Simulation summary

CdCl2-type Cl2Ni, -1.5% biaxial strain in the (0001) plane
functional: MACE-MPA-0+D3(BJ) (machine-learned potential)
mean atomic volume: 20.3 Å^3/atom
experimental value: unstrained Cl2Ni (R-3m): volume = 20.31 Å³/atom (diffraction)

Ba2O6SnZr (P4/mmm), +1.2% biaxial strain in the (001) plane
functional: rigid-ion Morse (force field)
mean atomic volume: 14.7 Å^3/atom

ordered MoSe0.75Te1.25 (Pm), at 4 GPa
functional: rev-vdW-DF2
mean atomic volume: 22.1 Å^3/atom

MgN2Si (P3m1)
functional: PBEsol
mean atomic volume: 10.9 Å^3/atom

HfZr2TiSi4 (Pm), +1.6% biaxial strain in the (100) plane
functional: PBEsol
mean atomic volume: 16.9 Å^3/atom

AsGa4N2P (I-42m), +2% biaxial strain in the (110) plane
functional: PET-MAD-S 1.6 (machine-learned potential)
mean atomic volume: 16.4 Å^3/atom

Ag5Au3 (Pm), +2% uniaxial strain along [100]
functional: SevenNet-l3i5 (machine-learned potential)
mean atomic volume: 18.2 Å^3/atom

AsFTl4 (R-3m)
functional: PBEsol
mean atomic volume: 25.5 Å^3/atom

thortveitite (O7Sc2Si2) (C2/m)
functional: PET-OMat-S (machine-learned potential)
mean atomic volume: 11.8 Å^3/atom
experimental value: volume = 11.47 Å³/atom (diffraction)

gamma-Nb5Si3
functional: PBEsol
mean atomic volume: 15.9 Å^3/atom
experimental value: Nb5Si3 (I4/mcm): volume = 15.91 Å³/atom (diffraction)

cubic NaNbO3
functional: LDA
mean atomic volume: 12.0 Å^3/atom
experimental value: volume = 12.24 Å³/atom (diffraction)

Ga6S2Se3Te (P321), -3.6% biaxial strain in the (0001) plane
functional: PBE+D3(BJ)
mean atomic volume: 23.4 Å^3/atom

HfO8Si2W (Imm2), -1% biaxial strain in the (001) plane
functional: PET-OMat-S (machine-learned potential)
mean atomic volume: 10.1 Å^3/atom

Li4MoO4 (I4/m)
functional: PBEsol
mean atomic volume: 10.2 Å^3/atom

CsLiMoSe4 (F-43m)
functional: PET-MAD-S 1.6 (machine-learned potential)
mean atomic volume: 46.5 Å^3/atom

HfMoN4V2 (P2/m), -0.8% biaxial strain in the (001) plane
functional: SevenNet-l3i5 (machine-learned potential)
mean atomic volume: 9.9 Å^3/atom